We ran PBEsol on O3-NaScO2 in R-3m and found that its a-axis length is 3.146 Å and its lattice constant c is 16.23 Å. When NaScO2 (R-3m) is measured, a = 3.166, c = 16.27 Å (diffraction).

We ran r2SCAN on a (010) slab of W2MoGe2Si4 in Imm2 (19.6 Å film) and found that its near-Fermi-level density of states (DOS, window half-width ≈ 0.2 eV) is 0.380 states/eV per atom.